With r2SCAN+U+rVV10, we obtain for ZnMoCl4 in C2/c a calculated E$_{g}$ of 2.99 eV.

Calculations on SrTa2O6 in P4/mmm with the learned potential PET-OMATPES (at r2SCAN's structures) yield a formation energy predicted by a machine-learning potential of -3.327 eV atom⁻¹, an energy in excess of the mixture or the other attempt from a machine-learned interatomic potential of -8 meV atom⁻¹ and a machine-learned force field (MLFF) pressure in the DFT-optimised unit cell of 1 GPa.

Calculations on Tl$_{2}$CdSnTe$_{4}$ in I-42m (temperature: 300, doping: 20) with scattering in proportion to the density of states in r2SCAN with spin-orbit coupling yield a Seebeck coefficient at 300 K and an electron concentration of 10²⁰ cm⁻³ with a scattering rate proportional to the density of states of -26 μV/K and a thermopower at p = 10²⁰ cm⁻³ and T = 300 K with a scattering rate proportional to the density of states of 35 μV/K.

With r2SCANh, we obtain for Sr$_{2}$ZnGe$_{2}$O$_{7}$ melilite a calculated lowest direct bandgap of 4.77 eV, a mass per unit volume of 4.69 g/cm^3 and an E$_{compound}$ − E$_{competing}$ phases of -20 meV atom⁻¹. As measured, it has a band gap of 4.31 eV (powder, 295 K, diffuse reflectance).

With PBE, we obtain for Pd$_{4}$Ge in I4/m a G-modulus of 37.2 GPa and a Young's modulus E of 103 GPa.

With r2SCAN+rVV10, we obtain for CsCdAuO2 in Cmme a volume per atom of 20.7 Å³/atom.

With r2SCAN, we obtain for SnP$_{7}$ in P-3 a volume per atom of 26.6 Å³/atom.

Calculations on KVTcO$_{5}$ in P2$_{1}$/m with r2SCAN+U yield an E$_{form}$ of -2.17 eV atom⁻¹.

Calculations on FeWO$_{4}$ (iron tungstate) in P-1 with r2SCAN+U yield a mass per unit volume of 6.68 g/cm^3 and an E$_{compound}$ − E$_{competing}$ phases of 65 meV atom⁻¹. Experimentally, FeWO4 (ferberite, P2/c) has a density of 7.5 g/cm³ (natural mineral).

With r2SCAN, we obtain for GdAuGe in P6$_{3}$mc (remark: the magnetic order is undecided) a net magnetic moment μ of 0.00 μB/atom.

With r2SCAN+rVV10, we obtain for Li$_{4}$TiS$_{4}$ in Cmcm a mass per unit volume of 1.98 g/cm^3, an E$_{compound}$ − E$_{competing}$ phases of 65 meV atom⁻¹ and an atomization energy per atom of 4.12 eV atom⁻¹.

With an optimally tuned hybrid (PBE-based), we obtain for HgAl$_{2}$O$_{4}$ in C2/m a tuned short-range exact-exchange admixture of 26.5 % and a Wannier spread Ω of the orbital used for tuning of 0.89 Å².

With r2SCAN, we obtain for K2CuO3 in Cmc21 a volume per atom of 18.4 Å³/atom.

With PBE, we obtain for austenitic Ni$_{2}$FeGa a maximum on-site magnetic moment of 2.81 Bohr magnetons, a magnetization of 0.82 T, an absolute spin polarisation at the Fermi level of 53 % and an energy of the lowest non-ferromagnetic order relative to the ferromagnetic state of 45 meV per magnetic atom. In experiments on Ni2FeGa (orthorhombic martensite), the saturation moment per atom is 0.792 μB (5 K).

With r2SCAN, we obtain for CsCr$_{5}$Te$_{3}$Se$_{5}$ in Cm an E$_{form}$ of -0.81 eV atom⁻¹.

Calculations on Co2TiGe in Fm-3m with r2SCAN yield a maximum on-site magnetic moment of 1.20 Bohr magnetons, a magnetization of 0.48 T, an absolute spin polarisation at the Fermi level of 100 % and an energy of the lowest non-ferromagnetic order relative to the ferromagnetic state of 140.1 meV per magnetic atom. Experimentally, it has a saturation moment per atom of 0.485 μB (L2_1 Heusler, 5 K, SQUID magnetometry).

With r2SCAN, we obtain for NaPF$_{6}$ (sodium hexafluorophosphate) in P312 a mass per unit volume of 2.82 g/cm^3, an E$_{compound}$ − E$_{competing}$ phases of -122 meV atom⁻¹ and an atomization energy per atom of 4.17 eV atom⁻¹. In experiments on NaPF6 (Fm-3m), the density is 2.369 g/cm³ (298 K).

With an optimally tuned hybrid with spin-orbit coupling, we obtain for Br₂I₂Th in No. 74 a calculated E$_{g}$ of 4.12 eV.

Calculations on BaMnO$_{2}$ in I-42d with r2SCAN+U yield a mass per unit volume of 5.54 g/cm^3 and an E$_{compound}$ − E$_{competing}$ phases of 89 meV atom⁻¹.

Calculations on PbSnF6 in R-3 with HSE06 yield a calculated lowest direct bandgap of 7.14 eV and a mass per unit volume of 6.49 g/cm^3.

Calculations on Si4BiAs5 in P-3m1 with r2SCAN+rVV10 yield a mass per unit volume of 4.75 g/cm^3, an atomization energy per atom of 3.75 eV atom⁻¹ and an electronic density of states at the Fermi level N(E$_{F}$) of 0.029 per eV per atom.

Calculations on UPtAs in F-43m with r2SCAN yield a net magnetic moment μ of 0.00 μB/atom.

With PBEsol, harmonic, we obtain for La$_{2}$MgNiO$_{6}$ in R-3 (element: Ni) a softest optical mode frequency at q = 0 in GGA-PBEsol (negative if unstable) of 62 1/cm, a GGA-PBEsol frequency of the top Gamma-point phonon excluding the LO shift of 688 1/cm, a PBEsol frequency of the softest cell-doubling mode (negative values denote imaginary modes) of 67 1/cm, a most negative phonon frequency (PBEsol, 0 if no imaginary modes) of 0 1/cm, a maximum phonon frequency (PBEsol) of 700 1/cm and an average phonon frequency (PBEsol) of 338 1/cm.

Calculations on D019 Mg$_{0.75}$Cd$_{0.25}$ with r2SCAN yield an E$_{form}$ of -0.08 eV atom⁻¹. Experiment gives it a formation enthalpy of -22.6 kJ/mol for Mg3Cd, or -0.0586 eV/atom (298 K).

With r2SCAN, we obtain for LaAu$_{2}$Bi in P6$_{3}$/mmc an E$_{form}$ of -0.79 eV atom⁻¹.

Calculations on V$_{4}$AlGeC$_{2}$ in P-6m2 with r2SCAN yield an E$_{form}$ of -0.56 eV atom⁻¹.

Calculations on Ba2SiS4 in Pnma with DD-r2SCANH with spin-orbit coupling yield an offset of the lowest direct gap above the band gap computed with DD-r²SCANH of 0.02 eV.

Calculations on LaNF in C2/m with r2SCAN+rVV10 yield a mass per unit volume of 6.32 g/cm^3 and an atomization energy per atom of 6.07 eV atom⁻¹.

With HSE06, we obtain for LaTeF in P63/mmc a calculated E$_{g}$ of 1.63 eV.

With r2SCAN+U, we obtain for PbMnO$_{3}$ (lead manganite) in P6$_{3}$mc a mass per unit volume of 7.46 g/cm^3 and an E$_{compound}$ − E$_{competing}$ phases of 88 meV atom⁻¹.

With r2SCAN, we obtain for Na$_{4}$FeO$_{3}$ in Pmmn a net magnetic moment μ of 0.00 μB/atom.

With HSE06, we obtain for monoclinic sodium hexafluoroscandate a calculated lowest direct bandgap of 9.33 eV.